C2H7ClN4O4S (P-1): theory against experiment

Volume
- calculated, rVV10: 10.42 Å³/atom
- calculated, r2SCAN+D3(BJ): 10.32 Å³/atom
- calculated, HSE06+D3: 10.57 Å³/atom
- calculated, r2SCAN+rVV10: 10.17 Å³/atom
- calculated, MACE-MPA-0+D3(BJ) (machine-learned potential): 11.42 Å³/atom
- calculated, optPBE-vdW: 10.7 Å³/atom
- experiment: 11.04 Å³/atom (295 K, diffraction)